F3P (P6_3, hexagonal) by r2SCAN+rVV10 → magnetic moment per atom 0.00 μ_B/atom
O6Ti2V (P2_1/c, monoclinic) by r2SCAN+DMFT on the frontier bands at 600 K → z component of the instantaneous local moment in frontier-band DMFT 0.99 Bohr magnetons
NbO2 (P-1, triclinic) by r2SCANh → calculated min. direct gap 1.05 eV, density 5.00 g cm⁻³ [observed: NbO2 (I41/a): density = 5.9 g/cm³ (X-ray)]
Cu3Ge10Ni9Si2 (Pm, monoclinic) by GGA-PBEsol → V/N 13.3 Å^3/atom
Sc2Se3 (C2/m) by r2SCAN+rVV10 → calculated min. direct gap 1.59 eV [observed: Sc2Se3 (Fddd): band gap = 2.13 eV]
AgCs3I2 (P-3m1, trigonal), (0001) surface by r²SCAN → surface energy γ 0.12 J/m²
H18Li4Mn3W2 (Imm2, orthorhombic), (100) surface, spin-restricted by r²SCAN → surface energy γ 0.65 J/m²
Mo9Si (P6_3/mmc, hexagonal) by r²SCAN → calculated band gap 0.00 eV
Ir2O7Ti (P2/m, monoclinic) by r2SCAN+rVV10 → largest local moment 0.75 Bohr magnetons, saturation magnetization 0.05 T, Fermi-level spin polarization magnitude 5 %, energy change from FM to the most stable non-FM ordering -7 meV per magnetic atom
BaGe2HgO6 (P-1, triclinic) by r²SCAN → V/N 15.2 Å^3/atom
Nb4O15Sr5 (P-3c1, trigonal) by r2SCANh → V/N 13.2 Å^3/atom [observed: volume = 13.30 Å³/atom (293 K, diffraction)]
Pb3S (P4/nmm, tetragonal), spin-restricted by r2SCAN+rVV10 → density 9.44 g cm⁻³, cohesive energy of the solid 3.39 eV per atom, density of states at the Fermi energy 0.272 per eV per atom
Bi3LaO6 (C2, monoclinic) by r2SCAN+rVV10 → enthalpy of formation -1.94 eV per atom
TaMoO (C2) by r²SCAN → density 11.54 g cm⁻³, cohesive energy of the solid 6.96 eV per atom, density of states at the Fermi energy 0.267 per eV per atom
O4V3 (P2/c, monoclinic) by r²SCAN → ΔV/V0 on Li insertion 1.1 %, V_avg for Li intercalation 2.03 V, mean lithium binding energy at interstitial sites 2.03 eV, number of Li atoms inserted per formula unit 0.5, E_hull of the Li-filled phase (that phase excluded from the hull) 18 meV per atom
Y2MnBBi (Cmce) by r2SCAN+rVV10 → magnetic moment per atom 0.34 μ_B/atom
CoMo (Cmme, orthorhombic) by r²SCAN (remark: the magnetic order is undecided) → magnetic moment per atom 0.96 μ_B/atom
N2O6Sn (P-3m1, trigonal) by r2SCAN+rVV10 → calculated min. direct gap 3.37 eV
CoCr3Te6 (P-31m, trigonal) by r²SCAN → calculated band gap 0.00 eV
Ga8Si (I4/mmm, tetragonal) by r²SCAN → enthalpy of formation 0.17 eV per atom
Co2Nb (C2/m, monoclinic), double counting: fixed, bands: r2scan, kelvin: 600 by r2SCAN+DMFT at 600 K with a fixed double counting, paramagnetic → band gap of the paramagnetic state from DMFT 0.0 eV, largest persistent on-site moment along one axis in the paramagnetic DMFT solution 0.60 Bohr magnetons, max. local √⟨m_z²⟩ (DMFT) 1.72 Bohr magnetons [observed: Co2Nb (MgCu2 type, Fd-3m): band gap = 0 eV (a metal, no gap)]
GeInO (Cmme, orthorhombic) by r²SCAN → density 5.60 g cm⁻³, signed distance to the hull of all other phases (positive above) 18 meV per atom, cohesive energy of the solid 4.05 eV per atom
GaO2Sc (C2/m, monoclinic) by r²SCAN → density 4.69 g cm⁻³, signed distance to the hull of all other phases (positive above) 86 meV per atom, cohesive energy of the solid 5.90 eV per atom, density of states at the Fermi energy 0.04 per eV per atom
Al3InN4 (R3m, rhombohedral) by r²SCAN → enthalpy of formation -1.14 eV per atom
B2TaZr4 (P6_3/mmc, hexagonal) by r²SCAN → density 7.40 g cm⁻³, signed distance to the hull of all other phases (positive above) 114 meV per atom, cohesive energy of the solid 6.52 eV per atom, density of states at the Fermi energy 0.52 per eV per atom
Co6PtRh (Pmma, orthorhombic) by r²SCAN → shear elastic modulus 83 GPa, tensile modulus 222 GPa
CaFe2N3 (Cmc2_1, orthorhombic) by r²SCAN → enthalpy of formation -0.45 eV per atom
BCCeCsO6 (Cc, monoclinic) by HSE → calculated min. direct gap 3.06 eV
N2O7Ru (P2_1/c, monoclinic) by r2SCAN+rVV10 → density 3.39 g cm⁻³, signed distance to the hull of all other phases (positive above) -2 meV per atom, cohesive energy of the solid 4.14 eV per atom
TlBiSe2 (P63/mmc) by r2SCAN+rVV10 → density 8.05 g cm⁻³, signed distance to the hull of all other phases (positive above) -45 meV per atom, cohesive energy of the solid 3.08 eV per atom
CdGeLi2 (P6_3/mmc, hexagonal) by r2SCAN+D4 → shear elastic modulus 29 GPa, tensile modulus 71 GPa
Gd2Mg2O5 (P-3m1) by r²SCAN → V/N 13.0 Å^3/atom